[r²SCAN] BePdF4 in I-4, no. 82: average volume per atom = 12 Å³ per atom
[r²SCAN] PbPt2Se3 in P41212: average volume per atom = 27 Å³ per atom
[r²SCAN] Li2SrGeO4 in Pmn2_1, no. 31: average volume per atom = 12 Å³ per atom
[r²SCAN] HfFeSn in F-43m, no. 216: average volume per atom = 20 Å³ per atom
[r2SCAN+rVV10] Hg2BrF in I4mm: average volume per atom = 25 Å³ per atom
[GGA-PBE] Li2MgPt in F-43m, no. 216: average volume per atom = 16 Å³ per atom
[r2SCAN+rVV10] BaRh2Ga2 in I4/mmm, no. 139: average volume per atom = 20 Å³ per atom
[r²SCAN] LuAlCO in P3m1, no. 156: average volume per atom = 13 Å³ per atom
[r2SCAN+rVV10] TiS2 in R-3m, no. 166: average volume per atom = 21 Å³ per atom; vs measured: TiS2 (C2/m): volume = 39.12 Å³/atom (diffraction)
[r²SCAN] BaGe2 in P4332: average volume per atom = 28 Å³ per atom; vs measured: BaGe2 (I41/amd): volume = 27.93 Å³/atom (diffraction)
[r²SCAN] Ni2CoWO6 in R3, no. 146: average volume per atom = 10 Å³ per atom
[r²SCAN] RbAlSi in P4/nmm, no. 129: average volume per atom = 27 Å³ per atom